| formula | space group | system | theory | remark | result | experiment |
|---|---|---|---|---|---|---|
| orthorhombic HgSTe₄ | #59 | at 6 GPa | r2SCAN meta-GGA | - | calculated VBM–CBM gap 0.00 eV | - |
| triclinic Rb₄CoO₃ | #2 | - | PBE+U | - | net magnetization 0.38 Bohr magnetons per atom | - |
| rock-salt scandium nitride | #225 | - | optB88-vdW | - | volume per atom 11.4 A^3/atom | volume 10.94 Å³/atom (diffraction) |
| orthorhombic Ru₅Ni₃Ag₂ | #65 | - | PET-OMat-S (machine-learned potential) | without LO-TO splitting | maximum zone-center phonon frequency (no LO-TO splitting) 238 cm-1 | - |
| tetragonal BaSnHf₂O₆ | #121 | - | DFT (PBE) | - | density 8.198 g/cc; mean nearest-neighbour distance 2.222 Å; cell length a 5.855 Å; c-axis lattice parameter 8.379 Å; mean distance d_avg of the 12 nearest atoms from the Sn site 2.942 Å | - |
| trigonal Mo₂SSe₃ | #156 | - | DFT-LDA | - | volume per atom 18.7 A^3/atom | - |
| Hf2GeSn | P3m1 | - | DFT (PBE) | - | density 9.503 g/cc; mean nearest-neighbour distance 2.874 Å; cell length a 3.248 Å; c-axis lattice parameter 10.49 Å; average distance from the Hf site to its first coordination shell 2.963 Å | - |
| diamond-cubic Ge | Fd-3m | - | DFT-LDA | - | modulus of rigidity (Hill average) 55.04 GPa; Hill-averaged Young's modulus 131.9 GPa; C11 127.6 GPa; C12 45.30 GPa; C44 66.87 GPa | shear modulus 54.8 GPa, Young's modulus 141 GPa (single crystal), C11 128.5 GPa, C12 48.26 GPa, C44 67 GPa (single crystal, 293 K, ultrasonic) |